At the PBE+D3(BJ) level, trigonal Se (P3₂21) (at 3 GPa) shows a dilatation ΔV/V of -8.641 %.
At the PET-OMAD-S (machine-learned potential) level, CaSrZr2O6 (P4/mmm) (at 5 GPa) shows a volume of 13.5 A^3/atom.
At the RPBE level, GeSi2N4 (Pm) shows a directionally averaged hole effective mass (harmonic mean) of 1.179 m₀.
At the PBE+D3(BJ) level, In4TeSe2S (P3m1) shows an isotropic shear modulus μ (Hill approximation) of 14.52 GPa, a VRH-averaged elastic modulus E of 36.78 GPa, an elastic stiffness c11 of 59.54 GPa, an elastic stiffness c12 of 20.41 GPa and an elastic stiffness c13 of 13.51 GPa.
According to PBE, AlO₃Y (C2/m) has a theoretical density of 4.508 g/cm³, an average distance from each atom to its closest neighbor of 1.978 Å, a unit-cell parameter a of 11.39 Å, a b of 3.187 Å, a unit cell dimension c of 6.873 Å and an interaxial angle β in the conventional cell of 104.6 degrees. Experiment gives AlO3Y (orthorhombic, Pnma) a density of 5.35 g/cm³ (single crystal, undoped).
According to PBE, Br₁₂Cs₄NbTl (R-3m) has a theoretical density of 4.052 g/cm³, an average distance from each atom to its closest neighbor of 2.898 Å, a unit-cell parameter a of 8.026 Å, a unit cell dimension c of 39.40 Å and an average nearest-neighbor distance at the 6-coordinate Tl site of 2.810 Å.
At the PBEsol level, CdO₃Zn₂ (Imm2) (-1.5% biaxial strain in the (001) plane) shows an energy difference ΔE with respect to the unstrained lattice of 1.447 meV/atom and an average in-plane stress (tensile positive) of -1.217 GPa.
At the PBEsol level, InN₅Sc₄ (Immm) shows a theoretical E_g of 0.51 eV.
According to PET-OMat-S (machine-learned potential), L12 PdCu3 (Pm-3m) (-2% biaxial strain in the (001) plane) has a volume of 12.6 A^3/atom. In the lab, unstrained PdCu3 (Pm-3m) shows a volume of 12.56 Å³/atom (diffraction).
At the PBEsol level, Au₂Br₃Cs (Cmcm) (remark: doubtful: it includes the strain energy of another functional's geometry) shows an E_f of -0.65 eV atom⁻¹.
According to r2SCAN, NdPd₂Si₂ (I4/mmm) has a theoretical E_g of 0.00 eV.
At the PBE0 level, Hg₃SSeTe (P3m1) (-0.8% biaxial strain in the (0001) plane) (remark: doubtful: the k-mesh, or the interpolation on it, may be too coarse) shows a theoretical E_g^dir of 0.675 eV.
According to SevenNet-0 (machine-learned potential), Ag₃CdSnZn₃ (Pmm2) has a volume of 19.1 A^3/atom.
At the MACE-MPA-0 (machine-learned potential) level, Mn2CoAuGe2 (P-6m2) (remark: not the ground state; without LO-TO splitting) shows an ω_max(Γ) of 244 cm⁻¹.
At the PBE0@PBE level, 4H-CSi (at 15 GPa) shows a theoretical E_g^dir of 5.117 eV. Experimentally, CSi (3C, F-43m) at ambient pressure has a smallest direct gap of 5.8 eV (X5v-X1c critical point transition, assigned with band calculation, reflectivity).
According to r2SCAN, a sheet of GaSBr has a lowest Γ-point phonon frequency excluding acoustic modes (imaginary reported as negative) of 51.84 cm⁻¹.